First-principles data

According to PBE, K2Na3Ag3Se4 in Cm (remark: doubtful) has a hole mass (harmonic mean over directions) of 0.846 m_e. According to optB88-vdW, YPt2Ga2 in I4/mmm (biaxially strained by -4.5% in the (110) plane) has a density of states within about 0.2 eV of the Fermi level of 0.510 states/eV per atom. According to PBE, GeSi2 in C2/c (biaxially strained by -3.6% in the (001) plane) (remark: doubtful: the gap is so narrow that the bands may be inverted) has a mean electron mass of 0.25 electron masses. At the PBE level, MgCd2SeTe2 in P3m1 shows a lattice constant a of 4.559 Å, a lattice constant c of 11.10 Å, a density of 4.847 g/cm³ and a mean distance to the nearest neighbour of 2.733 Å. At the PBE level, ZnPbF6 in P4/mmm (remark: doubtful: it includes the strain energy of another functional's geometry) shows an energy of formation of -1.9 eV per atom. According to LDA, magnesium titanate in P4mm (under an applied pressure of 10 GPa) has a volume of 11 Å³ per atom. When MgTiO3 (R-3) at ambient pressure is measured, the volume is 10.25 Å³/atom (diffraction). According to PBE, L10 IrMn in P4/mmm (biaxially strained by -1.2% in the (110) plane) has a net moment of 0.0 μB per atom. At the TPSS level, CaSrSn2O6 in P4/mmm shows a theoretical band gap of 1.8 eV. According to HSE06@PBE, GeSi2O6 in C222 has a theoretical smallest direct gap of 6.242 eV. According to PBEsol, lanthanum monotelluride in Fm-3m (in the CeTe lattice) has a mean distance to the nearest neighbour of 3.116 Å and a mean distance from the La site to its 6 nearest neighbours of 3.116 Å. At the CHGNet 0.3.0 (machine-learned potential) level, InPNi2O6 in R3 (remark: without LO-TO splitting) shows a top optical phonon of 737 cm⁻¹. At the r2SCAN level, ScCu2InO4 in P-3m1 shows a volume of 13 Å³ per atom.